Calculated properties

trigonal Fe₂CuNi (P3m1) by MACE-MPA-0 (machine-learned potential) → elastic stiffness c44 38.35 GPa, Poisson's ratio (Hill) 0.348, longitudinal sound velocity vl (polycrystalline) 4.990 km s⁻¹, polycrystalline transverse sound velocity 2.408 km s⁻¹, elastic-constant Debye temperature TD 353.5 K
tetragonal MnFePt₆ (P4/mmm) by SevenNet-0 (machine-learned potential) → elastic stiffness c44 58.66 GPa
Al4As3P (P-43m) by LDA → elastic stiffness c44 57.40 GPa, Poisson's ratio (Hill) 0.261, hardness (Vickers, empirical estimate) 6.698 GPa, longitudinal sound velocity vl (polycrystalline) 6.277 km s⁻¹, polycrystalline transverse sound velocity 3.572 km s⁻¹, elastic-constant Debye temperature TD 423.7 K
tetragonal ordered SrIn₀.₈Al₀.₂ (P4/mmm) by SevenNet-l3i5 (machine-learned potential) → elastic stiffness c44 19.68 GPa
Cd2HgSeTe2 (I-4m2) by PBEsol+D3 → elastic stiffness c44 18.13 GPa, Poisson's ratio (Hill) 0.386, longitudinal sound velocity vl (polycrystalline) 3.213 km s⁻¹, polycrystalline transverse sound velocity 1.387 km s⁻¹, elastic-constant Debye temperature TD 147.1 K
InGaTe2 (P-6m2) by PBE+D3(BJ) → elastic stiffness c44 9.91 GPa
tetragonal Fe₅Co₃Mn₂ (P4/mmm) by PET-OMat-S (machine-learned potential) → elastic stiffness c44 119.8 GPa, Poisson's ratio (Hill) 0.306, longitudinal sound velocity vl (polycrystalline) 5.924 km s⁻¹, polycrystalline transverse sound velocity 3.133 km s⁻¹, elastic-constant Debye temperature TD 463.9 K
Au (Fm-3m) by r2SCAN → elastic stiffness c44 27.02 GPa, Poisson's ratio (Hill) 0.441, longitudinal sound velocity vl (polycrystalline) 3.115 km s⁻¹, polycrystalline transverse sound velocity 1.013 km s⁻¹, elastic-constant Debye temperature TD 132.0 K; vs measured: C44 41.5 GPa (fcc, single crystal, 298 K, adiabatic), Poisson's ratio 0.44 (293 K), longitudinal speed of sound 3240 m/s (293 K, hard drawn), transverse speed of sound 1200 m/s, or 1.2 km/s (293 K, hard-drawn), Debye temperature 165 K (fcc)
tetragonal CaSrSn₂O₆ (P4/mmm) by rigid-ion Morse (force field) → elastic stiffness c44 83.07 GPa, Poisson's ratio (Hill) 0.254, longitudinal sound velocity vl (polycrystalline) 6.953 km s⁻¹, polycrystalline transverse sound velocity 3.994 km s⁻¹, elastic-constant Debye temperature TD 558.8 K
tetragonal TiTa₃Co₈ (P-4m2) by MACE-MPA-0 (machine-learned potential) → elastic stiffness c44 83.61 GPa, Poisson's ratio (Hill) 0.350, longitudinal sound velocity vl (polycrystalline) 5.287 km s⁻¹, polycrystalline transverse sound velocity 2.542 km s⁻¹, elastic-constant Debye temperature TD 365.0 K
rhombohedral Sb₂SSeTe (R3m) by PET-MAD-S 1.6+D3(BJ) (machine-learned potential) → elastic stiffness c44 19.58 GPa, Poisson's ratio (Hill) 0.245
cubic ruthenium (Ru) (Fm-3m) by PBE → elastic stiffness c44 240.4 GPa, Poisson's ratio (Hill) 0.252, longitudinal sound velocity vl (polycrystalline) 6.737 km s⁻¹, polycrystalline transverse sound velocity 3.878 km s⁻¹, elastic-constant Debye temperature TD 534.0 K; vs measured: Ru (P63/mmc): Poisson's ratio 0.245 (single crystal, Hill average of measured single-crystal constants), longitudinal speed of sound 6.534 km/s (298 K); Ru (hcp, P63/mmc): transverse speed of sound 3740 m/s; Ru (hexagonal, P63/mmc): Debye temperature 600 K (approximate)
MgZnGe2O6 (R3) by rigid-ion Morse (force field) → elastic stiffness c44 59.90 GPa, Poisson's ratio (Hill) 0.296, longitudinal sound velocity vl (polycrystalline) 7.431 km s⁻¹, polycrystalline transverse sound velocity 4.003 km s⁻¹, elastic-constant Debye temperature TD 621.2 K
NbMoCN (P3m1) by MACE-MPA-0 (machine-learned potential) → elastic stiffness c44 82.36 GPa, Poisson's ratio (Hill) 0.345, longitudinal sound velocity vl (polycrystalline) 7.516 km s⁻¹, polycrystalline transverse sound velocity 3.655 km s⁻¹, elastic-constant Debye temperature TD 554.7 K
trigonal BeZn₃S₄ (P3m1) by PET-OMAD-S (machine-learned potential) → elastic stiffness c44 32.06 GPa, Poisson's ratio (Hill) 0.298, longitudinal sound velocity vl (polycrystalline) 5.779 km s⁻¹, polycrystalline transverse sound velocity 3.101 km s⁻¹, elastic-constant Debye temperature TD 393.6 K
tetragonal ordered W₀.₅Mo₀.₅O₃ (P4/mmm) by PET-OMat-S (machine-learned potential) → elastic stiffness c44 76.36 GPa
fcc titanium by SCAN → elastic stiffness c44 77.03 GPa
PbNbCSn (P3m1) by PET-OMat-S (machine-learned potential) → elastic stiffness c44 25.28 GPa, Poisson's ratio (Hill) 0.305, longitudinal sound velocity vl (polycrystalline) 3.375 km s⁻¹, polycrystalline transverse sound velocity 1.788 km s⁻¹, elastic-constant Debye temperature TD 213.2 K
wurtzite indium nitride by PBEsol → elastic stiffness c44 48.19 GPa, Poisson's ratio (Hill) 0.323, hardness (Vickers, empirical estimate) 8.196 GPa, longitudinal sound velocity vl (polycrystalline) 5.481 km s⁻¹, polycrystalline transverse sound velocity 2.804 km s⁻¹, elastic-constant Debye temperature TD 375.1 K; vs measured: Vickers hardness 11.2 GPa, Debye temperature 660 K (calorimetric, fit over narrow temperature range, heat capacity Debye fit); InN (P63mc): C44 55 GPa (film, grazing-incidence inelastic x-ray scattering)
trigonal AlB₃N₂As₂ (P3m1) by GFN1-xTB (tight binding) → elastic stiffness c44 84.15 GPa
hexagonal Ca₃Ag₃PSb₂ (P-6) by PBEsol (remark: doubtful) → elastic stiffness c44 42.41 GPa, Poisson's ratio (Hill) 0.261, longitudinal sound velocity vl (polycrystalline) 4.388 km s⁻¹, polycrystalline transverse sound velocity 2.495 km s⁻¹, elastic-constant Debye temperature TD 294.0 K
InNaSe (P4/mmm) by SevenNet-0 (machine-learned potential) → elastic stiffness c44 3.11 GPa, Poisson's ratio (Hill) 0.238, longitudinal sound velocity vl (polycrystalline) 2.288 km s⁻¹, polycrystalline transverse sound velocity 1.341 km s⁻¹, elastic-constant Debye temperature TD 137.9 K
Mg2ZrSiO6 (R3) by MACE-MPA-0 (machine-learned potential) → elastic stiffness c44 76.79 GPa, Poisson's ratio (Hill) 0.245, longitudinal sound velocity vl (polycrystalline) 7.776 km s⁻¹, polycrystalline transverse sound velocity 4.520 km s⁻¹, elastic-constant Debye temperature TD 685.8 K
trigonal GaAl₂Bi₃ (P3m1), fixed GaAl₂Sb₃ cell by PET-MAD-S 1.6 (machine-learned potential) → elastic stiffness c44 20.21 GPa
rhombohedral Sc₂AlBiO₆ (R3) by MACE-MPA-0 (machine-learned potential) → elastic stiffness c44 60.15 GPa, Poisson's ratio (Hill) 0.326, longitudinal sound velocity vl (polycrystalline) 6.430 km s⁻¹, polycrystalline transverse sound velocity 3.266 km s⁻¹, elastic-constant Debye temperature TD 472.5 K
Sr2RuTaO6 (P4/mmm) by MACE-MPA-0 (machine-learned potential) → elastic stiffness c44 56.60 GPa, Poisson's ratio (Hill) 0.318, longitudinal sound velocity vl (polycrystalline) 5.977 km s⁻¹, polycrystalline transverse sound velocity 3.086 km s⁻¹, elastic-constant Debye temperature TD 434.3 K
Ti2MnIr (P4/mmm) by SevenNet-l3i5 (machine-learned potential) → elastic stiffness c44 61.99 GPa, Poisson's ratio (Hill) 0.360, longitudinal sound velocity vl (polycrystalline) 4.900 km s⁻¹, polycrystalline transverse sound velocity 2.290 km s⁻¹, elastic-constant Debye temperature TD 315.1 K
cubic ScCu (Pm-3m), fixed ScAg cell by r2SCAN → elastic stiffness c44 31.11 GPa, Poisson's ratio (Hill) 0.239, longitudinal sound velocity vl (polycrystalline) 4.301 km s⁻¹, polycrystalline transverse sound velocity 2.519 km s⁻¹, elastic-constant Debye temperature TD 306.9 K
tetragonal CoPd₂Si₆ (I4/mmm) by PET-OMat-S (machine-learned potential) → elastic stiffness c44 26.66 GPa
GaAl4P5 (R3m) by GFN1-xTB (tight binding) → elastic stiffness c44 33.65 GPa, Poisson's ratio (Hill) 0.265, hardness (Vickers, empirical estimate) 5.766 GPa, longitudinal sound velocity vl (polycrystalline) 6.843 km s⁻¹, polycrystalline transverse sound velocity 3.868 km s⁻¹, elastic-constant Debye temperature TD 459.7 K
TiTaCN (P3m1) by PET-OMat-S (machine-learned potential) → elastic stiffness c44 65.17 GPa, Poisson's ratio (Hill) 0.295, longitudinal sound velocity vl (polycrystalline) 6.546 km s⁻¹, polycrystalline transverse sound velocity 3.530 km s⁻¹, elastic-constant Debye temperature TD 530.9 K
L12 Pt3Pb (Pm-3m) by PBE → elastic stiffness c44 56.90 GPa, Poisson's ratio (Hill) 0.377, longitudinal sound velocity vl (polycrystalline) 3.575 km s⁻¹, polycrystalline transverse sound velocity 1.591 km s⁻¹, elastic-constant Debye temperature TD 204.5 K